Computed values

Q: What does r2SCAN+rVV10 give for Au1 Sb1 Te1 in P2$_{1}$2$_{1}$2$_{1}$, #19?
A: The lattice thermal conductivity along a at 300 K by the Boltzmann equation in r2SCAN is 1.88 W/(m K), the lattice thermal conductivity along b at 300 K by the Boltzmann equation in r2SCAN is 2.35 W/(m K), the lattice thermal conductivity along c at 300 K by the Boltzmann equation in r2SCAN is 0.36 W/(m K), the free path beyond which half of the heat is carried at 300 K by the Boltzmann equation in r2SCAN is 20.0 nm, the mean lattice thermal conductivity with one isotope of each element at 300 K by the Boltzmann equation in r2SCAN is 1.54 W/(m K) and the share of the heat-carrying phonons' scattering that is by four-phonon collisions at 300 K by the Boltzmann equation in r2SCAN is 23.8 %.

Task: estimate the r2SCAN+rVV10 result for the Ga1 In1 K2 Sn4 (011) surface in P2$_{1}$2$_{1}$2$_{1}$, #19.
Answer: surface energy 0.65 J/m2

Task: estimate the r²SCAN result for the Al1 C3 Y3 (102) surface in Pnma, #62.
Answer: surface energy 1.56 J/m2

Task: estimate the r²SCAN result for Al1 Co3 O6 in R$\bar{3}$, #148.
Answer: energy of formation -1.80 eV/atom

Task: estimate the r²SCAN result for B4 Mg1 Y1 in Cmmm, #65.
Answer: shear modulus 152 GPa and Young's modulus 346 GPa

Task: estimate the r2SCAN+rVV10 result for As1 Be1 In1 Te1 in R3m, #160.
Answer: net moment 0.00 μB/atom

Task: estimate the r²SCAN result for Cs2WO2F4 in Cm.
Answer: energy of formation -2.91 eV/atom

Task: estimate the Slack's formula on r2SCAN+rVV10's elastic constants result for zinc-blende magnesium sulfide.
Answer: lattice thermal conductivity at 300 K by Slack's formula 5.5 W/(m K)

Task: estimate the Meep, on r2SCAN with the gap of HSE06 result for Al3Ti4Ta2NbO20 in Cm (gap: HSE06, wavelength: 193, period: 100, width: 28, height: 150).
Answer: wire-grid extinction ratio at 193 nm 42.1 dB and wire-grid transmittance at 193 nm 33 %

Q: What does r2SCAN+U give for Cu6 Na4 O5 in P31c, #159?
A: The shear modulus is 16 GPa and the Young's modulus is 42 GPa.

Task: estimate the AMSET without the carriers' screening of phonons (r2SCAN's bands fitted to HSE06's, with spin-orbit coupling) result for ScTeS in P-1 (temperature: 600, bands: hse06, carriers: holes, doping: 19).
Answer: rate at which polar phonons scatter holes in the pure crystal at 600 K 105.1 per ps and Seebeck coefficient with 10¹⁹ holes per cm³ at 600 K by AMSET 419 μV/K

As measured, AgSbS2 (C2/c) has a density of 5.25 g/cm³ (miargyrite, specific gravity of mineral).
Q: What does r2SCAN+rVV10 give for α-AgSbS2 in C2/c?
A: The density is 5.25 g/cm³, the energy above competing phases is -4 meV/atom and the cohesive energy is 3.29 eV/atom.

Q: What does r2SCAN+rVV10 give for Ag1 In1 Mg2 S4 in Cmmm, #65?
A: The shear modulus is 43 GPa and the Young's modulus is 110 GPa.

Q: What does HSE give for In1 O6 Sn1 Ta1 in P4$_{2}$nm, #102 (temperature: 300)?
A: The lattice thermal conductivity along c at 300 K by the Boltzmann equation in HSE06 is 16.88 W/(m K).

Q: What does Boltzmann equation in the hybrid HSE06 give for As10 P2 Ru4 Th1 in C2/m, #12 (temperature: 300)?
A: The mean width of the phonons, as a share of their frequency, at 300 K by the Boltzmann equation in HSE06 is 0.65 % and the share of the lattice thermal conductivity that is tunnelling between modes at 300 K by the Boltzmann equation in HSE06 is 3.80 %.

Q: What does Ziman's formula (on r2SCAN's electron-phonon coupling, with PBEsol's spin-orbit correction) give for Ni3PtZn4 in P4/mmm (spin-orbit: if heavy)?
A: The rise of the phonon-limited resistivity with temperature at 300 K in r2SCAN, with any correction for spin-orbit coupling is 0.358 % per K.

Q: What does r²SCAN give for shandite-type Pd$_{3}$Tl$_{2}$S$_{2}$?
A: The net moment is 0.00 μB/atom.

Task: estimate the r2SCAN+U result for Cu1 La1 O2 in P6$_{3}$/mmc, #194.
Answer: shear modulus 27 GPa and Young's modulus 74 GPa

Task: estimate the r²SCAN result for Ca1 O6 Si1 Te1 in P312, #149.
Answer: density 4.55 g/cm³, energy above competing phases 10 meV/atom and cohesive energy 5.20 eV/atom

Q: What does r²SCAN give for NdZnSi in P-6m2 (remark: 4f moments left out)?
A: The net moment is 0.00 μB/atom.

Q: What does r2SCAN+rVV10 give for K1 O4 Sb2 in Fd$\bar{3}$m, #227?
A: The net moment is 0.14 μB/atom.

Task: estimate the r²SCAN result for Bi3 Ho8 O8 Te1 in P$\bar{3}$m1, #164 (remark: 4f moments left out).
Answer: net moment 0.00 μB/atom

Q: What does r²SCAN give for Ir4 Si5 in P2$_{1}$/m, #11?
A: The ratio of the second-greatest to the greatest of the three principal plasma energies is 0.53, the share of sunlight that a flat surface absorbs is 59 %, the transmittance of daylight through a film 10 nm thick is 33 %, the plasmonic quality −ε1/ε2 at 633 nm is 0.00, the reflectance at 633 nm is 38 % and the contrast of the reflectance between polarisations at 633 nm is 10 points.

Task: estimate the r2SCAN+rVV10 result for As1 I1 Zn2 in Pmmn, #59.
Answer: net moment 0.00 μB/atom

Task: estimate the r²SCAN result for As1 Be1 P1 Si1 in Pmm2, #25.
Answer: net moment 0.00 μB/atom

Task: estimate the r²SCAN result for B6 Nb1 Sc1 Ti1 in P6mm, #183.
Answer: volume 9.2 Å³/atom

Q: What does r2SCAN+rVV10 give for the Cs4 S2 Se1 Te3 (011) surface in P1, #1?
A: The surface energy is 0.28 J/m2.

Q: What does r²SCAN give for Ag2 Au1 Rh1 S4 in Pbam, #55?
A: The net moment is 0.00 μB/atom.

Task: estimate the TASK result for O5 Sn3 Ti1 in R3, #146.
Answer: theoretical excess of the least direct gap over the band gap in TASK 0.31 eV

As measured, SbAs (allemontite, R-3m) has a density of 6 g/cm³.
Q: What does r2SCAN+D4 give for antimony arsenide in P6$_{3}$mc, #186?
A: The density is 5.69 g/cm³, the energy above competing phases is 21 meV/atom and the states at Fermi level is 0.13 per eV per atom.

Q: What does Boltzmann equation in r2SCAN+rVV10 give for Cd2 Hg1 Se4 Zn1 in P$\bar{4}$2m, #111 (temperature: 300)?
A: The mean lattice thermal conductivity at 300 K by the Boltzmann equation in r2SCAN is 1.28 W/(m K), the lattice thermal conductivity in its worst direction at 300 K by the Boltzmann equation in r2SCAN is 1.23 W/(m K), the ratio of the best direction's lattice thermal conductivity to the worst's at 300 K by the Boltzmann equation in r2SCAN is 1.13, the mean width of the phonons, as a share of their frequency, in r2SCAN with dispersion forces at 300 K is 3.9 % and the share of the lattice thermal conductivity that is tunnelling between modes at 300 K by the Boltzmann equation in r2SCAN is 9.01 %.

In experiments on Zn2P2O7 (C2/c), the volume is 11.02 Å³/atom (350 K, diffraction).
Q: What does HSE give for zinc pyrophosphate in P$\bar{1}$, #2?
A: The volume is 11.4 Å³/atom.